{"compound": "Ga8Te2Se5S", "space_group": "P3m1", "method": "PBE+D3(BJ)", "atomic volume [A^3/atom]": 26}
{"compound": "1T-titanium ditelluride", "space_group": "P-3m1", "method": "PBE+D3(BJ)", "atomic volume [A^3/atom]": 25, "experiment": "volume = 26.76 Å³/atom (diffraction)"}
{"compound": "Ge3C", "space_group": "P3m1", "method": "rev-vdW-DF2", "atomic volume [A^3/atom]": 18}
{"compound": "Hg2Mg5O7", "space_group": "R-3m", "method": "MACE-MPA-0 (machine-learned potential)", "atomic volume [A^3/atom]": 11}